Computed values

SnPb3S4 (space group Cmmm) by GGA-PBE (remark: doubtful: the gap is so narrow that the bands may be crossed or inverted) → calculated minimum direct band gap 0.044 eV
HfGeO4 (space group P-4m2) by PBEsol+U → calculated minimum direct band gap 1.051 eV
cotunnite-type ZrO2 by r²SCAN → calculated minimum direct band gap 3.447 eV [experimental value: ZrO2 (monoclinic, P21/c): smallest direct gap 5.3 eV (electron energy loss spectroscopy)]
GaAl4PAs4 (space group R3m), biaxially strained by +2% in the (0001) plane, cell otherwise fixed by HSEsol → calculated minimum direct band gap 1.739 eV
1T-SnSe2 (space group P-3m1), +1.5% strain applied along the [11-20] axis by GW (G0W0 from PBE) → calculated minimum direct band gap 1.128 eV [experimental value: unstrained SnSe2 (CdI2 type, P-3m1): smallest direct gap 1.62 eV (single crystal, 300 K, forbidden direct transitions, optical absorption edge)]
KNaZn2F6 (space group Fm-3m), at 12 GPa by WC → calculated minimum direct band gap 3.615 eV
MgCdZnSe3 (space group P3m1) by HSE06@PBE → calculated minimum direct band gap 1.961 eV
MgPdO2 (space group Pmna) by HSE06@PBE → calculated minimum direct band gap 2.926 eV